With HSEsol, we obtain for Li2H6SeSO10 (P1) (+1.6% equibiaxial strain in (010)) a calculated direct gap E_g,dir of 6.043 eV.

Calculations on ScLaO3 (P3m1) with HSE06 yield a calculated bandgap of 5.1 eV. When ScLaO3 (Pnma) is measured, the band gap is 6.0 eV (onset of optical conductivity).

With r2SCAN, we obtain for NbZrN2 (Imma) (+0.5% [100] uniaxial strain) an atomic volume of 11 Å³/atom.

Calculations on CoCaCl5 (C2/c) with PBEsol yield a total magnetic moment per atom of 0.1 μB per atom.

With PBEsol, we obtain for ordered Mg0.4Zn0.6O (Imm2) (-3% equibiaxial strain in (010)) an atomic volume of 11 Å³/atom.

With PBE, we obtain for Y3Si6N11 (P4bm) (-2% [001] uniaxial strain) a cell parameter a of 9.988 angstrom, a c lattice constant of 4.790 angstrom, a calculated density of 4.095 g/cm³, an average nearest-neighbour interatomic distance of 1.817 angstrom, a min. N–1NN distance of 1.683 angstrom and a longest N bond length in the first coordination shell of 1.752 angstrom.

Calculations on InTlS3 (R3m) (ε_biax = +2% in the (0001) plane, all other strains zero) with MACE-MPA-0+D3(BJ) (machine-learned potential) yield an E_strained − E_unstrained of 7.684 meV atom⁻¹ and a ⟨σ_∥⟩ (tension positive) of 2.637 GPa.

Calculations on Sn6PrLu (P4/mmm) with SevenNet-0 (machine-learned potential) yield a C44 of 13.80 GPa.

Calculations on BiSb3Se3Te3 (R3m) (+1.6% [100] uniaxial strain) with PET-MAD-S 1.6+D3(BJ) (machine-learned potential) yield an atomic volume of 30 Å³/atom.

Calculations on ordered PbSe0.5Te0.5 (R-3m) with PBEsol yield an atomic volume of 31 Å³/atom.

Calculations on ScGa3O6 (Cm) (+3% biaxial strain in the (001) plane, other dimensions held) with PBEsol yield a calculated direct gap E_g,dir of 2.468 eV.

Calculations on Bi2YO4Cl (P4/mmm) (+2.25% equibiaxial strain in (110)) with LDA yield a calculated direct gap E_g,dir of 1.570 eV.

With r2SCAN, we obtain for FeNa2CsO3 (Pmmn) a total magnetic moment per atom of 0.0 μB per atom.

With EAM (force field), we obtain for L10 AuCu (P4/mmm) (+2% biaxial strain in the (001) plane) an atomic volume of 14 Å³/atom. Measurements on unstrained AuCu (P4/mmm) find a volume of 14.39 Å³/atom (diffraction).

Calculations on Cu (Fm-3m) with PBE yield an electronic density of states near the Fermi level (within about 0.2 eV) of 0.304 states/eV per atom, a Fermi velocity averaged over the Fermi surface of 10.89 10⁵ m/s, a VRH shear modulus G of 50.70 GPa, an aggregate Young's modulus Y (VRH) of 135.6 GPa, a C12 of 121.9 GPa and a C44 of 78.46 GPa. Measurements on it find a shear modulus of 46 GPa (298 K, annealed), a Young's modulus of 125 GPa (fcc), a C12 of 123 GPa (fcc, single crystal, 298 K) and a C44 of 75.4 GPa (fcc).

Calculations on NaCl-type BaTe (-4.5% [111] uniaxial strain) with PET-OMat-S (machine-learned potential) yield an atomic volume of 44 Å³/atom. Experimentally, unstrained BaTe (Fm-3m) has a volume of 42.62 Å³/atom (diffraction).